Y3Ni (Pnma): theory against experiment

Debye temperature
- calculated, r2SCAN: 221 K
- lab: 219 K (cementite Fe3C-type orthorhombic, ceramic, calorimetric, low-temperature heat capacity fit)

Band gap
- calculated, HSE06: 0.00 eV
- calculated, PBE: 0.00 eV
- calculated, PBEsol: 0.00 eV
- calculated, r2SCAN: 0.00 eV
- calculated, LDA: 0.00 eV
- lab: 0 eV (metallic, no gap)